## Nb$_2$ScSi in P4/mmm
optB86b-vdW results
cell volume per atom: 17.2 Å³/atom

## YRbTe$_2$ in R3m
PET-OMat-S (machine-learned potential) results
cell volume per atom: 38.2 Å³/atom

## scandium sesquisulfide (Sc$_2$S$_3$) in R-3c
r2SCAN+rVV10 results
cell volume per atom: 21.0 Å³/atom

## Co$_2$MoMn in P4/mmm
PBEsol results
cell volume per atom: 11.3 Å³/atom

## In$_3$Sc$_2$LaTe$_6$ in Cm
PBEsol results
cell volume per atom: 31.4 Å³/atom

## GaLiNiSr in R3m
r2SCAN+rVV10 results
cell volume per atom: 20.6 Å³/atom

## Cd$_6$Ni$_3$RhCo$_2$ in Immm
r2SCAN results
cell volume per atom: 15.3 Å³/atom

## Sc$_6$SiGe$_2$Se$_3$ in C2/m
PET-OMat-S (machine-learned potential) results
cell volume per atom: 20.9 Å³/atom

## Ag4Au2TaNbS8 in P-4m2, -1% biaxial strain in the (001) plane
HSE06 results
cell volume per atom: 27.6 Å³/atom

## LuLaCs$_2$S$_4$ in P-3m1
LDA results
cell volume per atom: 28.1 Å³/atom

## 33R-carborundum, (11-20) in-plane biaxial strain of -1%
r2SCAN results
cell volume per atom: 10.2 Å³/atom
expt.: unstrained SiC (P3m1): volume = 10.34 Å³/atom (diffraction)

## ordered CuIn$_{0.5}$Al$_{0.5}$S$_2$ in I-42m, -1.5% uniaxial deformation along [001]
r2SCAN+D3(BJ)-ATM results
cell volume per atom: 19.4 Å³/atom

## Al$_3$CoRu$_2$Ti$_3$ in P-62m
MACE-MPA-0 (machine-learned potential) results
cell volume per atom: 14.6 Å³/atom

## Ag$_3$SbS$_2$Te$_2$ in C2
r2SCAN results
cell volume per atom: 28.2 Å³/atom

## Nb2V3Al in R-3m
r2SCAN+SOC results
cell volume per atom: 15.2 Å³/atom

## Sn$_2$Sb$_2$Te$_5$ in Cm
r2SCAN+SOC results
cell volume per atom: 34.1 Å³/atom